Calculated properties

When Zn2Ti (space group P63/mmc, no. 194) (-1.5% uniaxial strain parallel to [11-20]) is calculated with revPBE, the total magnetic moment per atom is 0.42 μB per atom.
We ran r2SCAN on CsW2CrO7 (space group P21) and found that its total magnetic moment per atom is 0.44 μB per atom.
When MnLi2Cl4 (space group Fmmm, no. 69) (biaxial ε∥ = -1.5%, (001) plane) is calculated with PBE, the total magnetic moment per atom is 0.00 μB per atom.
We ran PBEsol on FeNi2 (space group I4/mmm) (on the lattice of PtNi2) and found that its total magnetic moment per atom is 1.33 μB per atom. In the lab, unstrained FeNi2 (alloy, Fm-3m) shows a saturation moment per atom of 1.444 μB (2 K, SQUID).